DFT results

1. La$_2$Y$_2$GePTe$_2$ (Cmmm, No. 65), 1/1 superlattice: HSE06 calculated band gap 0.00 eV
2. CaPd2GeSi (P4/nmm): HISS calculated band gap 0.00 eV
3. SrCaGe$_2$O$_6$ (Pmma, No. 51), 2/2 superlattice: HISS calculated band gap 3.73 eV
4. CsRhS2 (R-3m): HSE06 calculated band gap 2.13 eV
5. Ta$_3$Rh (Pm$\bar{3}$n, No. 223): r2SCAN calculated band gap 0.00 eV [experiment: band gap 0 eV (A15, a metal, no gap)]
6. K2AlInSb2 (Cm), 1 + 1 superlattice: TPSS calculated band gap 0.45 eV
7. Tb2CuInC (P4/mmm): HSE06 calculated band gap 0.00 eV
8. NiIrGe2 (Pmc21), 1 + 1 superlattice: HSE06 calculated band gap 0.00 eV
9. SrCaAgMg (Pm, No. 6), 1/1 superlattice: r2SCAN calculated band gap 0.00 eV
10. Ba$_2$OTe (P4/nmm, No. 129): GAM calculated band gap 1.92 eV [experiment: optical gap 3.0 eV (approximate value)]
11. WV$_2$Re$_2$Al (Pm, No. 6), 2/2 superlattice: HSE06 calculated band gap 0.00 eV
12. CoNiSi2 (Pmm2), 1 + 1 superlattice: r2SCAN calculated band gap 0.00 eV
13. PbSeS (P4/nbm, No. 125), 2/2 superlattice: HSE06 calculated band gap 0.36 eV
14. 2H delafossite copper gallium oxide: rSCAN calculated band gap 1.26 eV [experiment: CuGaO2 (phase not stated): optical gap 3.6 eV (direct absorption edge, at F and L points)]
15. ordered Zr$_{0.5}$Ti$_{0.5}$O$_2$ (P2$_1$/m, No. 11), 4/4 superlattice: vdW-DF-cx calculated band gap 2.61 eV [experiment: Zr0.5Ti0.5O2 (alloy, Pbcn): band gap 3.65 eV (diffuse reflectance at room temperature)]
16. TaNbCr$_3$Co (P2/m, No. 10), 1/1 superlattice: PBEsol+DMFT calculated band gap 0.00 eV